DFT results

Cs₄H₄Se₃SO₁₆ (space group P1) (+6.75% shear, axes [100] and [010]) was studied in DFT (PBEsol), where its mean distance to the nearest neighbour equals 1.620 Å, its shortest distance from S to its first shell of neighbours equals 1.449 Å and its longest distance from S to its first shell of neighbours equals 1.581 Å. Within PET-OMat-S (machine-learned potential), NbTa₃C₄ (space group C2/m) (+1.6% strain along the [010] axis, no transverse cell relaxation) is found to have an energy relative to the unstrained cell of 4.684 meV/atom and a uniaxial stress, positive in tension of 8.052 GPa. Within DFT (PBE), VTa (space group Cmmm) is found to have a volume of 16.1 Å³/atom. Within GW (G0W0 from PBE), TeO3 (space group R-3c) (-3% biaxial strain in the (0001) plane) is found to have a calculated smallest direct gap of 2.862 eV. B2 AuZn (space group Pm-3m) was studied in CHGNet 0.3.0 (machine-learned potential), where its shear modulus (Hill average) equals 3.24 GPa, its Young's modulus (Hill average) equals 9.61 GPa, its elastic constant C11 equals 102.5 GPa, its elastic constant C12 equals 102.0 GPa, its elastic constant C44 equals 9.58 GPa and its Poisson's ratio (Hill average) equals 0.484. When AuZn (Pm-3m) is measured, the C11 is 147.4 GPa (single crystal, experiment), the C12 is 126.3 GPa (single crystal, ultrasonic pulse echo) and the C44 is 54.52 GPa (single crystal, ultrasonic pulse echo). Mo3Ru3Al5 (space group Cm) (+2.4% biaxial strain in the (001) plane) was studied in DFT-LDA, where its volume equals 14.5 Å³/atom. Mg₄Se₃S (space group Pm-3m) (+1.2% shear, axes [001] and [110]) was studied in DFT (PBE), where its static dielectric constant equals 23.1. CuMgO₂ (space group P3m1) was studied in MACE-MPA-0 (machine-learned potential) (remark: without LO-TO splitting), where its highest zone-center phonon frequency equals 517 cm-1. Within DFT (PBEsol), zinc-blende GaBi (space group F-43m) (+1% uniaxial strain along [110], other dimensions held) is found to have a mean distance to the nearest neighbour of 2.746 Å, a shortest distance from Bi to its first shell of neighbours of 2.746 Å and a longest distance from Bi to its first shell of neighbours of 2.751 Å. Within DFT (PBEsol), AgRbS (space group P4/nmm) is found to have a volume of 24.5 Å³/atom. Within HSE06@PBE, Sn₂S₃Se (space group Cm) (at p = 1.5 GPa) is found to have a calculated smallest direct gap of 1.533 eV. Within TPSS, BaI₂ (space group Fm-3m) is found to have a shear modulus (Hill average) of 7.61 GPa, a Young's modulus (Hill average) of 20.19 GPa, an elastic constant C11 of 37.15 GPa, an elastic constant C12 of 10.42 GPa and an elastic constant C44 of 5.13 GPa. Within HSEsol, SnGeS₄ (space group P-3m1) (lattice fixed to that of SnGeSe₄) is found to have a calculated band gap of 1.13 eV. AlYSc₄N₆ (space group C2/m) was studied in DFT (r2SCAN), where its mean electron effective mass equals 0.29 m_e. cubic Ti₂C was studied in GFN1-xTB (tight binding), where its volume equals 12.7 Å³/atom. SnCdZn₃Ag₃ (space group Pmm2) (biaxially strained by +1.6% in the (100) plane) was studied in DFT (r2SCAN) (remark: doubtful: the k-mesh, or the interpolation on it, may be too coarse), where its density of states within about 0.2 eV of the Fermi level equals 0.265 states/eV per atom. Within MACE-MPA-0 (machine-learned potential), tetragonal CaTiO3 (space group I4/mcm) is found to have a highest zone-centre vibration of the computed cell of 816.3 cm⁻¹. Within LAK, AuSbO₂ (space group R-3m) is found to have a calculated band gap of 0.19 eV. Within hybrid DFT (HSE06), BaCd2PAs (space group P4mm) is found to have a calculated smallest direct gap of 1.132 eV. Within DFT (PBEsol), TlRbO (space group P4/nmm) is found to have a formation energy of -0.83 eV/atom. Cd₂SnSe₂Te (space group P3m1) was studied in DFT-LDA, where its density of states within about 0.2 eV of the Fermi level equals 0.134 states/eV per atom. Within DFT (PBEsol), NiCoFe₆ (space group Amm2) (biaxially strained by +1% in the (001) plane) is found to have a longest distance from Ni to its first shell of neighbours of 2.461 Å and a strain normal to the (001) plane of -0.743 %. Within MEAM (force field), α-Co ((0001) in-plane biaxial strain of +1.6%, no out-of-plane cell relaxation) is found to have an energy relative to the unstrained cell of 7.772 meV/atom and a mean in-plane stress, positive in tension of 6.753 GPa. cubic La₂O₃ was studied in HSE06@PBE, where its calculated band gap equals 5.13 eV. In experiments on La2O3 (C-form, Ia-3), the optical gap is 5.6 eV (film, onset of strong absorption, UV absorption edge). Within MACE-MPA-0 (machine-learned potential), Zr₂SrBaO₆ (space group Cmcm) is found to have a formation energy of -3.38 eV/atom. Pb₄HgRh (space group I422) (-0.75% uniaxial strain parallel to [100]) was studied in SCAN, where its density of states within about 0.2 eV of the Fermi level equals 0.553 states/eV per atom. Within rev-vdW-DF2, Cd2Si2Sb3I3 (space group Cm) (on the lattice of Cd2Si2As3I3) is found to have a density of states within about 0.2 eV of the Fermi level of 0.392 states/eV per atom. Within DFT (r2SCAN), Al₇PAs₆ (space group R3) is found to have a mean electron effective mass of 0.32 m_e. Mn5PtNi4 (space group P4/mmm) was studied in SevenNet-0 (machine-learned potential), where its volume equals 13.0 Å³/atom. SnCoFeMn (space group F-43m) was studied in DFT (r2SCAN), where its density of states within about 0.2 eV of the Fermi level equals 1.033 states/eV per atom, its mean Fermi velocity equals 2.653 10⁵ m/s, its spin polarisation near the Fermi level equals -51.31 % and its largest spin moment on one atom equals 3.134 μB. K2AgF3 (space group P-3m1) was studied in SevenNet-0 (machine-learned potential), where its lowest optical phonon at the zone centre (negative if imaginary) equals 48.45 cm⁻¹. PdPtFe₂ (space group P4/mmm) was studied in EAM (force field), where its bulk modulus equals 194 GPa.